Computed values

CaMoO6Se (P21); DFT-HSE06; theoretical least direct gap: 4.97 eV
AlLiNi2 (Fm-3m); DFT-r2SCAN; volume: 11.1 Å³/atom
Fe3O4 (I212121); r2SCAN+U; largest atomic moment: 3.94 μB; magnetisation: 0.61 T; lead of parallel spins over the best other order: -183.5 meV per magnetic atom; vs experimental value: Fe3O4 (Fd-3m): ordered moment = 3.7 μB (powder, for Fe, 298 K, B (octahedral) site, room temperature uncertain); Fe3O4 (magnetite, Fd-3m): saturation magnetisation = 0.603 T (298 K)
Nb3Zn5Zr8 (Pm-3m), spin polarisation off; DFT-r2SCAN; volume: 19.1 Å³/atom
Mo3S4 (R-3), spin polarisation off; DFT-r2SCAN; volume: 19.3 Å³/atom; vs experimental value: Mo3S4 (R-3): volume = 18.99 Å³/atom (diffraction)
V6Co5Ge5 (I-4); DFT-r2SCAN; density: 7.45 g/cm³; energy above competing phases: 54 meV/atom; cohesive energy: 4.74 eV/atom; states at Fermi level: 0.37 per eV per atom
spinel Co3S4; DFT-PBE; volume: 14.3 Å³/atom; vs experimental value: volume = 14.84 Å³/atom (diffraction)
Tl2AgSbSe4 (R3m); r2SCAN+rVV10; volume: 25.3 Å³/atom
EuO4S (I41/a); the Hubbard-I limit (on PBEsol, with multiplets scaled to measurement); f ion's valence in the Hubbard-I limit: 2
BLiO3Zn (C2221); DFT-r2SCAN; net moment: 0.00 μB/atom
rhombohedral BiFeO3 (R3c); r2SCAN+U; shear modulus: 44.7 GPa; Young's modulus: 118 GPa
GaYb2 (Pnma); DFT-r2SCAN; volume: 25.9 Å³/atom